At the GGA-PBEsol level, PdMg2Zn [P4/mmm] shows a calculated density of 5.685 g/cm3, a mean NN distance of 2.758 angstrom, a lattice parameter a of 4.389 angstrom, a lattice constant c of 3.343 angstrom and a mean bond length between the Mg site and its 12 nearest neighbours of 2.873 angstrom.
At the LDA level, InHgS [P4/mmm] shows a calculated density of 7.437 g/cm3, a mean NN distance of 2.690 angstrom, a lattice parameter a of 3.667 angstrom, a lattice constant c of 5.768 angstrom and a mean bond length between the Hg site and its 2 nearest neighbours of 2.593 angstrom.
According to GGA-PBEsol, Ba2AlTaO6 [P4/mmm] has a calculated density of 7.561 g/cm3, a mean NN distance of 2.127 angstrom, a lattice parameter a of 3.992 angstrom, a lattice constant c of 7.973 angstrom and a mean bond length between the Al site and its 5 nearest neighbours of 2.000 angstrom.
According to GGA-PBE, Pb2TiTaO6 [P4/mmm] has a calculated density of 9.327 g/cm3, a mean NN distance of 2.157 angstrom, a lattice parameter a of 4.033 angstrom, a lattice constant c of 8.093 angstrom and a mean bond length between the Ti site and its 6 nearest neighbours of 2.022 angstrom.
At the GGA-PBE level, Mg2HfSnO6 [I4/m] shows a calculated density of 5.963 g/cm3, a mean NN distance of 2.095 angstrom, a lattice parameter a of 5.583 angstrom, a lattice constant c of 7.895 angstrom and a mean bond length between the Mg site and its 8 nearest neighbours of 2.571 angstrom.
When Mn3Ge (Pm-3m) is measured, a = 3.802 Å (powder, X-ray Rietveld refinement). At the GGA-PBEsol level, Mn3Ge [Pm-3m] shows a calculated density of 8.429 g/cm3, a mean NN distance of 2.548 angstrom, a lattice parameter a of 3.603 angstrom and a mean bond length between the Mn site and its 12 nearest neighbours of 2.548 angstrom.
At the GGA-PBE level, ordered In0.5Al0.5N [P3m1] shows a calculated density of 5.314 g/cm3, a mean NN distance of 1.992 angstrom, a lattice parameter a of 3.347 angstrom, a lattice constant c of 16.41 angstrom and a mean bond length between the In site and its 4 nearest neighbours of 2.131 angstrom.
At the GGA-PBE level, GdCuGa2 [Cmmm] shows a calculated density of 7.816 g/cm3, a mean NN distance of 2.613 angstrom, a lattice parameter a of 4.180 angstrom, a cell length b of 18.00 angstrom, a lattice constant c of 4.068 angstrom and a mean bond length between the Cu site and its 6 nearest neighbours of 2.554 angstrom.
At the LDA level, GaBSb2 [P3m1] shows a calculated density of 6.015 g/cm3, a mean NN distance of 2.364 angstrom, a lattice parameter a of 3.941 angstrom, a lattice constant c of 6.651 angstrom and a mean bond length between the B site and its 4 nearest neighbours of 2.353 angstrom.
At the GGA-PBE level, Ga3Al2As4P [R3m] shows a calculated density of 4.278 g/cm3, a mean NN distance of 2.450 angstrom, a lattice parameter a of 4.026 angstrom, a lattice constant c of 49.26 angstrom and a mean bond length between the P site and its 4 nearest neighbours of 2.427 angstrom.
Measurements on NaS (α, Na2O2 type, P-62m) find a density of 2.01 g/cm³. According to GGA-PBE, NaS [Pm-3m] has a calculated density of 2.322 g/cm3, a mean NN distance of 2.946 angstrom, a lattice parameter a of 3.402 angstrom and a minimum distance from Na to any other atom of 2.946 angstrom.
At the r²SCAN level, InBNSb [P3m1] shows a calculated density of 6.239 g/cm3, a mean NN distance of 1.901 angstrom, a lattice parameter a of 3.620 angstrom, a lattice constant c of 6.129 angstrom and a mean bond length between the Sb site and its 3 nearest neighbours of 2.308 angstrom.
According to GGA-PBE, SnSiO3 [R32] has a calculated density of 5.607 g/cm3, a mean NN distance of 1.935 angstrom, a lattice parameter a of 5.444 angstrom, a lattice constant c of 13.49 angstrom and a mean bond length between the Sn site and its 6 nearest neighbours of 2.523 angstrom.
According to GGA-PBEsol, AuSbO2 [P3m1] has a calculated density of 8.951 g/cm3, a mean NN distance of 2.129 angstrom, a lattice parameter a of 3.831 angstrom, a lattice constant c of 5.118 angstrom and a mean bond length between the O site and its 4 nearest neighbours of 2.273 angstrom.
According to GGA-PBE, CaGe2 [P-3m1] has a calculated density of 4.324 g/cm3, a mean NN distance of 2.733 angstrom, a lattice parameter a of 4.059 angstrom, a lattice constant c of 4.988 angstrom and a mean bond length between the Ca site and its 6 nearest neighbours of 3.059 angstrom.
In the lab, Ga2O3 (Ia-3) shows a = 9.255 Å (film, X-ray diffraction). In the lab, Ga2O3 (α (corundum type), R-3c) shows a density of 6.4762 g/cm³ (297 K, X-ray density). According to GGA-PBE, delta-Ga2O3 has a calculated density of 5.967 g/cm3, a mean NN distance of 1.969 angstrom, a lattice parameter a of 9.415 angstrom and a mean bond length between the Ga site and its 6 nearest neighbours of 2.029 angstrom.
At the GGA-PBEsol level, Sn2TeO5 [C2/c] shows a calculated density of 6.495 g/cm3, a mean NN distance of 2.014 angstrom, a lattice parameter a of 13.21 angstrom, a cell length b of 5.533 angstrom, a lattice constant c of 7.570 angstrom and a β (conventional cell) of 124.6 degrees.
According to rev-vdW-DF2, ZnSn3O4 [P4mm] has a calculated density of 5.697 g/cm3, a mean NN distance of 2.157 angstrom, a lattice parameter a of 3.869 angstrom, a lattice constant c of 9.452 angstrom and a mean bond length between the Zn site and its 4 nearest neighbours of 2.007 angstrom.
At the GGA-PBE level, Fe3CoPd3Ni5 [Pmm2] shows a calculated density of 9.380 g/cm3, a mean NN distance of 2.546 angstrom, a lattice parameter a of 3.661 angstrom, a cell length b of 3.703 angstrom, a lattice constant c of 10.96 angstrom and a mean bond length between the Pd site and its 12 nearest neighbours of 2.621 angstrom.
At the PBE+D3(BJ) level, CaBiS2F [P4/nmm] shows a calculated density of 5.212 g/cm3, a mean NN distance of 2.510 angstrom, a lattice parameter a of 3.925 angstrom, a lattice constant c of 13.74 angstrom and a mean bond length between the Ca site and its 4 nearest neighbours of 2.367 angstrom.
Experimentally, unstrained BN (cubic, F-43m) has a density of 3.49 g/cm³ (polycrystal, compact pressed at 2440 C, no residual graphitic BN, water immersion). According to GGA-PBE, BN [F-43m] (+2.4% uniaxial strain along [110]) has a calculated density of 3.397 g/cm3, a mean NN distance of 1.567 angstrom, a shortest B–neighbor distance in the first coordination shell of 1.567 angstrom, a longest B–neighbour distance in the first coordination sphere of 1.592 angstrom and an average strain perpendicular to the loading direction of -0.254 %.
At the GGA-PBE level, LuMg3 [Pm-3m] shows a calculated density of 4.191 g/cm3, a mean NN distance of 3.263 angstrom, a lattice parameter a of 4.614 angstrom and a mean bond length between the Mg site and its 12 nearest neighbours of 3.263 angstrom.
In experiments on ZnF2 (P42/mnm), the density is 4.9 g/cm³ (tetragonal) and a = 4.703, c = 3.134 Å (rutile). According to r²SCAN, rutile-type ZnF2 has a calculated density of 4.937 g/cm3, a mean NN distance of 2.018 angstrom, a lattice parameter a of 4.707 angstrom, a lattice constant c of 3.138 angstrom and a mean bond length between the Zn site and its 6 nearest neighbours of 2.036 angstrom.
Experiment gives GeInSbTe4 (trigonal) a density of 6.4722 g/cm³ (X-ray density from lattice parameters). According to rVV10, GeInSbTe4 [R3m] has a calculated density of 6.162 g/cm3, a mean NN distance of 2.995 angstrom, a lattice parameter a of 4.304 angstrom, a lattice constant c of 41.30 angstrom and a mean bond length between the In site and its 6 nearest neighbours of 3.113 angstrom.